Calculated properties

Formula, Symmetry, System, Functional, Remark, Result, measured
Ti2AlSe4 (titanium aluminum selenide), #227, at 9 GPa, PBE, -, DOS within ~0.4 eV of EF 0.706 states/eV per atom; spin polarization around the Fermi energy 8.10 %, -
PbCaVO4, I4mm, -, PBEsol, -, total magnetic moment per atom 0.12 μB per atom, -
intermetallic MnFeAl2Sn2, #115, -2.4% biaxial strain in the (001) plane, LDA, -, total magnetic moment per atom 0.40 μB per atom, -
Ti2Si3C5, #160, +1.6% uniaxial strain along [1-100], r2SCAN, -, computed bandgap 1.19 eV, -
CdZn5S3Se3, #156, -, MACE-MPA-0 (machine-learned potential), -, formation energy from the elements -0.73 eV/atom, -
CdGeAs4P2, #187, at 3 GPa, PBEsol, -, volume per atom 18.1 Å3/atom, -
Ca2N (dicalcium nitride), #166, -, vdW-DF-cx, -, lowest Γ-point phonon frequency excluding acoustic modes (imaginary reported as negative) 173.9 1/cm, -
PbV3O8 (lead vanadium oxide), #65, -, PBEsol, -, mass per unit volume 6.247 g cm⁻³; average nearest-neighbor distance ⟨dNN⟩ 1.921 Å; lattice parameter a 6.443 Å; cell length b 6.612 Å; lattice constant c 6.090 Å; mean V-site bond distance (CN = 6) 1.918 Å, -
HfZrSn2Se8, -, sheet, PBEsol, without LO-TO splitting, highest optical phonon frequency at Γ 238 1/cm, -
Ge5Si, #164, -, r2SCAN, -, volume per atom 22.3 Å3/atom, -
SnPbSSe, #6, -1.5% uniaxial strain along [010], rev-vdW-DF2, -, volume per atom 26.8 Å3/atom, -
intermetallic TaRu2Ag, #225, at 5 GPa, PBEsol, -, DOS within ~0.2 eV of EF 1.279 states/eV per atom; average vF 3.143 10⁵ m/s, -
GaAlNP, #156, -, MACE-MPA-0+D3(BJ) (machine-learned potential), -, formation energy from the elements -0.49 eV/atom, -
Ta (tantalum metal), #229, -, PBEsol, -, volume per atom 17.7 Å3/atom, volume 18.06 Å³/atom (diffraction)
intermetallic Au2Ag3Zn3, #99, -, PBEsol, -, mass per unit volume 12.10 g cm⁻³; average nearest-neighbor distance ⟨dNN⟩ 2.729 Å; lattice parameter a 4.002 Å; lattice constant c 7.833 Å; mean Zn-site bond distance (CN = 12) 2.778 Å, -
rock-salt zirconium monocarbide, #225, -, AM05, without LO-TO splitting, highest optical phonon frequency at Γ 444 1/cm, "zone-centre TO phonon 13 THz (zone-centre optical mode, TO and LO not distinguished)"
MoSSe, -, "2D slab, -0.8% uniaxial strain in its plane, at right angles to a shortest lattice vector", PBE, -, strain energy per atom 0.766 meV/atom; uniaxial stress as force per unit width (positive for tension) -0.930 N/m, -
Mo2SSe2Te, #156, -0.8% biaxial strain in the (0001) plane, PBE0@PBE, -, computed bandgap 1.59 eV, -
trigonal selenium, #152, at 1 GPa, r2SCAN, -, computed bandgap 1.09 eV, Se (P3121) at ambient pressure: band gap 1.85 eV
intermetallic WPb2, #180, at 1.5 GPa, PBE, -, lattice parameter a 5.532 Å; lattice constant c 7.614 Å; mass per unit volume 14.77 g cm⁻³; average nearest-neighbor distance ⟨dNN⟩ 2.986 Å; shortest W nearest-neighbour distance 2.986 Å; maximum first-shell bond length around tungsten 3.219 Å, -
Ti2V4TaNbSi8, Amm2, -1.6% uniaxial strain along [100], SevenNet-l3i5 (machine-learned potential), doubtful: it relaxed to a cell whose proportions differ from the given one's by over 8%, volume per atom 14.4 Å3/atom, -
PbS (lead(II) sulfide), #194, -, PBE, -, hole effective mass (harmonic mean over directions) 0.288 m_e, PbS (Fm-3m): hole mass 0.1 m_e (approximate)
Li2Cr3NbO8 (lithium chromium niobium oxide), #166, -, PBE, not the ground state, computed bandgap 0.32 eV, -
AuAg9InSb (gold silver indium antimonide), #6, -, MACE-MPA-0 (machine-learned potential), without LO-TO splitting, highest optical phonon frequency at Γ 132 1/cm, -
intermetallic TiRu3Al6, #38, +1% biaxial strain in the (010) plane, PBE, -, DOS within ~0.2 eV of EF 0.420 states/eV per atom, -
GeSn5N8, #216, -, SCAN, doubtful, hole effective mass (harmonic mean over directions) 0.751 m_e, -
BaSrTi2O6, Imm2, -1.2% uniaxial strain along [100], PET-MAD-S 1.6 (machine-learned potential), -, volume per atom 12.4 Å3/atom, -
In3GaP4, P-4m2, +1.6% biaxial strain in the (001) plane, GW (G₀W₀@PBE), -, computed bandgap 0.91 eV, "In0.75Ga0.25P (P63mc): band gap 1.6 eV (nanostructure, 10 K, photoluminescence assigned to band-to-band emission)"
Zn3InScO6 (zinc indium scandium oxide), #160, -, r²SCAN+D3(BJ), -, electron effective mass m* 0.26 m_e, -
Ca3Fe2MnO8 (calcium iron manganese oxide), #4, -, PBE+U, -, "lattice parameter a 5.528 Å; cell length b 5.454 Å; lattice constant c 11.18 Å; ∠(a, c) of the conventional cell 90.20 degrees", -
Li2SrTa2S7 (lithium strontium tantalum sulfide), #139, on the lattice of Li2SrTa2Se7, PBEsol, -, average nearest-neighbor distance ⟨dNN⟩ 2.540 Å; mean first-shell distance at the S site 2.606 Å, -
Sn2SSe, #166, -, MACE-MPA-0 (machine-learned potential), -, volume per atom 26.4 Å3/atom, -